Calculated properties

Crystal & Space group & experiment & Theory & Remark & Calculated band gap [eV] \\
\hline
Nd₃TaO₇ & Cmcm & - & DD-r²SCANH & 4f levels left out & 5.81 \\
chalcopyrite CuBS₂ & - & optical gap 3.61 eV (at an unstated temperature, by diffuse reflectance, on a powder) & HSE06 & - & 2.74 \\
ZnGa₂SnO₆ & R3 & - & HSE06 & - & 3.70 \\
N₂S₄O₂ & P-1 & - & HSE06 & - & 2.87 \\